AgCoZr4 (P4/mmm, #123); EAM (force field); atomic volume 20 Å³ per atom
Rh3Mg2Si (Cmmm, #65); PET-OMAD-S (machine-learned potential); atomic volume 14 Å³ per atom
AlRu2W (Fm-3m, #225); PET-MAD-S 1.6 (machine-learned potential); atomic volume 14 Å³ per atom
TmMg (Pm-3m, #221); DFT-PBEsol; atomic volume 28 Å³ per atom; vs lab value: volume = 25.47 Å³/atom (diffraction)
GaNi7P2 (I4/mmm, #139); DFT-r2SCAN; atomic volume 11 Å³ per atom
Zn6HgCdTeSe7 (Cm, #8); DFT-PBEsol; atomic volume 25 Å³ per atom
Ga2InCdAu7 (C2, #5); DFT-r2SCAN (remark: doubtful: it relaxed to a cell whose proportions differ from the given one's by over 8%); atomic volume 19 Å³ per atom
RhCuNi2Pd2 (I4mm); PET-OMat-S (machine-learned potential); atomic volume 13 Å³ per atom